Computed values

hexagonal PbMg5(10-10) slab in P-62m, 4.8 Å film
functional: LDA
remark: doubtful: it includes the strain energy of another functional's geometry
surface energy γ: 0.8 J/m^2

hexagonal FeSe (ferrous selenide) in P6_3/mmc, (10-10)-oriented surface, 9.7 Å film
functional: PBEsol
computed E_gap: 0.0 eV

orthorhombic indium monosulfide
functional: PBEsol
unit-cell edge length a: 4.361 angstrom
cell length b: 10.66 angstrom
unit-cell edge length c: 3.942 angstrom
mass per unit volume: 5.323 g/cm^3
mean nearest-neighbour (NN) spacing: 2.513 angstrom
average distance d_avg from S to the 3 nearest atoms: 2.551 angstrom
expt.: a = 4.443, b = 10.642, c = 3.94 Å (diffraction, on the paper's own axes), density 5.18 g/cm³

tetragonal CrNbO4 (chromium niobate) in I-4m2
functional: PBEsol
unit-cell edge length a: 3.873 angstrom
unit-cell edge length c: 9.449 angstrom
mass per unit volume: 4.894 g/cm^3
mean nearest-neighbour (NN) spacing: 1.974 angstrom
smallest interatomic separation: 1.974 angstrom

monoclinic AlCuNi(010) slab in Cm, 8.2 Å film
functional: EAM (force field)
surface energy γ: 1.6 J/m^2

FeSi-type RuSi in P213, (001) surface, 21.3 Å film
functional: r2SCAN
computed E_gap: 0.0 eV
expt.: bulk RuSi (P213): band gap 0.31 eV (activated resistivity)

orthorhombic RuZrSrBaO6 in Pmmm
functional: LDA
remark: doubtful: it includes the strain energy of another functional's geometry
mixing energy relative to Sr2ZrRuO6 and Ba2ZrRuO6 in the P4/mmm structure: 0.532 meV per atom

trigonal Bi2Mg2Ca(0001) slab in P-3m1, 7.6 Å film
functional: HSE06@PBE
VBM depth below vacuum: 4.2 eV

monoclinic PtSn2S4Se2 in C2/m, 2D sheet, 1 layer
functional: PBE+D3(BJ)
VBM depth below vacuum: 6.2 eV

monoclinic ordered Zn0.25Cd0.75S0.375Se0.625 in Cm
functional: PET-OMat-S (machine-learned potential)
enthalpy of formation: -0.6 eV per atom

Mo2SeTe3 in P3m1, Bi substituting for Se, 1 in 4
functional: LDA
computed max. energy gap near EF: 0.256 eV
computed energy gap between occupied and unoccupied states: 0.000 eV

orthorhombic ordered Ba0.5Ca0.5ZrO3(100) slab in Imm2, 5.8 Å film
functional: PBEsol
mean nearest-neighbour (NN) spacing: 2.066 angstrom
film thickness measured between the outermost atomic centers: 4.640 angstrom
smallest interatomic separation: 1.927 angstrom